Calculated properties

formula; symmetry; system; method; volume [Å3/atom]; experiment
AgCu5Cl6; #156; +0.75% strain applied along the [11-20] axis; PET-OMat-S+D3(BJ) (machine-learned potential); 19.7; -
lanthanum orthotantalate; #31; -; SevenNet-l3i5 (machine-learned potential); 24.6; LaTaO4 (Cmc21): volume 13.70 Å³/atom (diffraction)
In3Ga2AlP6; Cm; +0.75% biaxial strain in the (001) plane; LDA; 22.4; -
tetragonal gamma-lithium metaaluminate; -; -; SevenNet-0+D3(BJ) (machine-learned potential); 10.5; volume 10.43 Å³/atom (345 K, diffraction)
PbSnBi2; #160; -; PBE; 34.4; -
WMoO6; P4/nmm; P4/nmm order with 100% unlike pairs; PBEsol; 13.9; -
TiNbAl6; #12; (100)-plane biaxial strain: -3.6%; PET-MAD-S 1.6 (machine-learned potential); 14.8; -
cubic rhenium(VI) oxide; -; -; SCAN; 13.1; volume 13.02 Å³/atom (diffraction)